First-principles data

compound  symmetry  theory  result  experimental value
Cs$_4$Al$_3$Cl$_{13}$  R3  HSE06  theoretical band gap 6.12 eV  -
LuTiVB$_6$  P-6m2  r2SCAN  shear modulus 231.7 GPa; Young's modulus 524 GPa  -
CsMn$_2$Sb$_2$  P-3m1  r2SCAN  shear modulus 9 GPa; Young's modulus 26 GPa  -
PaRe  Cmcm  r2SCAN  net moment 0.00 μB/atom  -
Rb$_2$C$_2$O$_5$  P2$_1$  r2SCAN  density 3.22 g/cm³; cohesive energy 5.19 eV/atom  -
Li$_5$GeAs$_3$  Imm2  HSE06  theoretical band gap 0.36 eV  -
Gd$_2$Ir$_6$Be$_{11}$  R-3m  r2SCAN  bulk modulus 162 GPa  -
Cs2 F6 Th1  Imm2, #44  HSE06  net moment 0.00 μB/atom  -
Rb$_5$Tl$_2$In$_2$I$_9$  P-6m2  r2SCAN  net moment 0.00 μB/atom  -
SrZnSn  P6$_3$/mmc  r2SCAN  density 5.29 g/cm³; cohesive energy 2.78 eV/atom; states at Fermi level 0.244 per eV per atom  -
LiBaMg  Cmcm  r2SCAN  volume 34.4 Å³/atom  -
Hg$_3$Al$_2$Te$_6$  C2  r2SCAN+rVV10  net moment 0.00 μB/atom  -
KAuBr$_2$  Pa-3  r2SCAN  shear modulus 4 GPa; Young's modulus 11 GPa  -
Cs$_2$RbLuCl$_6$  Fm-3m  r2SCAN  density 3.38 g/cm³; energy above competing phases 24 meV/atom; cohesive energy 3.87 eV/atom  -
Al$_2$Se$_3$ (aluminum selenide)  Cc  HSEsol  energy of formation -0.98 eV/atom  Al2Se3 (phase not stated): formation enthalpy = -129 kcal/mol (298 K)
Ti3CoB2  P3m1  r2SCAN  net moment 0.00 μB/atom  -
MnCoB  Fmmm  r2SCAN  shear modulus 142.8 GPa; Young's modulus 346 GPa  -
Ag$_3$Au$_2$Cd  P-62m  r2SCAN  shear modulus 29 GPa; Young's modulus 80 GPa  -
ReCl4  Cmce  HSE06  theoretical least direct gap 1.81 eV  -
pyrochlore Cd$_2$Ru$_2$O$_7$  -  r2SCAN  largest atomic moment 1.34 μB; magnetisation 0.00 T; lead of parallel spins over the best other order -129 meV per magnetic atom  -
ordered W$_{0.75}$Mo$_{0.25}$Si$_2$  C222  r2SCAN  volume 13.3 Å³/atom  -
BiO(IO$_3$) (bismuth oxyiodate)  P2$_1$  HSE06  theoretical least direct gap 4.46 eV; density 6.79 g/cm³; energy above competing phases 65 meV/atom  -
LaPt$_2$In  P6$_3$/mmc  r2SCAN  shear modulus 36 GPa; Young's modulus 97 GPa  -
Ta$_6$Fe$_7$ μ phase  -  PBE  net moment 0.67 μB/atom  -
NaCrV$_2$O$_6$  C2/c  PBE  energy of formation -2.19 eV/atom  -
Ga$_2$ReO$_6$  P4$_2$/mnm  r2SCAN  net moment 0.00 μB/atom  -
ScMn3FeIr5  I41md  r2SCAN  energy of formation -0.46 eV/atom  -
BaBi$_2$O$_6$  P-31m  PBE  energy of formation -1.36 eV/atom  -
FeVO$_4$ (iron vanadate)  P-43m  r2SCAN+U  density 3.97 g/cm³  FeVO4 (P-1): density = 3650 kg/m³
CoO(OH) (cobalt oxyhydroxide)  R3m  r2SCAN+U  volume 7.7 Å³/atom  CoO(OH) (P63/mmc): volume = 7.77 Å³/atom (diffraction)
Ti$_3$MnOs$_3$Ir  R-3m  r2SCAN  shear modulus 134 GPa; Young's modulus 342 GPa  -
FeWO$_4$Cl  P4/nmm  r2SCAN  volume 17.0 Å³/atom  -